DFT results

According to r2SCAN meta-GGA, Ba₂O₆TiZr (#123) (+3% strain along the [001] axis, no transverse cell relaxation) has an elastic strain energy of 11.17 meV/atom and a uniaxial stress (+ tensile, − compressive) of 8.169 GPa.

At the DFT (PBE) level, Al₂GaN₃ (#6) shows an average electron effective mass of 0.26 mₑ.

At the PBE+D3(BJ) level, Ga8Se7S (P3m1) (-3.6% biaxial strain in the (0001) plane) shows an ε_⊥ (normal to the (0001) plane) of 2.143 %.

As measured, BeSe (F-43m) has a band gap of 4.2 eV. At the DFT (PBE) level, wurtzite BeSe (#186) shows a calculated E_g of 3.32 eV.

According to DFT (PBEsol), AlCu₂O₄Sc (#12) has a cell volume per atom of 11.3 Å³ per atom.

At the DFT (PBEsol) level, BaO₆SrZr₂ (#6) (at the lattice parameters of BaSrTi₂O₆) shows an average nearest-neighbor distance of 2.106 Å and a Zr-site bond length averaged over the 6 nearest neighbours of 1.980 Å.

According to DFT-LDA, Ge₃Pb (#63) (at the lattice parameters of SnGe₃) has a lowest zone-center optical phonon frequency (negative if imaginary) of 21.41 1/cm.

At the SevenNet-l3i5 (machine-learned potential) level, Ge₃N₈Zr₃ (#146) (+2.4% biaxial strain parallel to (0001)) (remark: doubtful: it relaxed to a cell whose proportions differ from the given one's by over 8%) shows a cell volume per atom of 13.4 Å³ per atom.

At the r2SCAN meta-GGA level, Mo₅N₈W₃ (#12) (uniaxial strain ∥ [001]: +2%) shows a unit-cell edge length a of 12.44 Å, a b of 2.833 Å, a cell length c of 10.07 Å, a mass per unit volume of 11.72 g/cc, an average nearest-neighbor distance of 2.156 Å and a minimum first-shell coordination distance d_min of W of 2.148 Å.

Experimentally, unstrained Si (Fd-3m) has a highest zone-centre phonon of 520 cm⁻¹ (Raman scattering). According to DFT (PBE), Si-XII (uniaxial strain ∥ [0001]: -1%) (remark: without LO-TO splitting) has a highest optical phonon frequency at Γ of 473 1/cm.

According to DFT (PBEsol), Cs₂Pt₃S₂Se₂ (#42) has a unit-cell edge length a of 6.510 Å, a b of 11.10 Å, a cell length c of 13.71 Å, a mass per unit volume of 7.198 g/cc, an average nearest-neighbor distance of 2.677 Å and a minimum first-shell coordination distance d_min of Pt of 2.341 Å.

At the r2SCAN meta-GGA level, BLaNNi (#129) (+1.6% biaxial strain parallel to (110)) shows a density of states N(E) averaged over approximately E_F ± 0.2 eV of 0.444 states/eV per atom, an elastic strain energy of 5.775 meV/atom and an average in-plane stress (tensile positive) of 4.385 GPa.

Experiment gives unstrained Se (P3221) a highest zone-centre phonon of 237 cm⁻¹ (Raman-active A1 mode). According to PBE+D3(BJ), Se (P3121) (+1.2% biaxial strain in the (0001) plane) (remark: without LO-TO splitting) has a highest optical phonon frequency at Γ of 205 1/cm.

At the PW91 level, FeNiRu₂ (#12) (-1.2% biaxial strain parallel to (001)) shows a magnetization M of 0.56 μ_B/atom.

At the DFT (PBEsol) level, AlGa₂InO₆ (#146) (-1.2% biaxial strain parallel to (0001)) shows a static dielectric constant of 13.4.

At the DFT (PBEsol) level, AsMg₂RbSe (#119) shows a cell volume per atom of 32.1 Å³ per atom.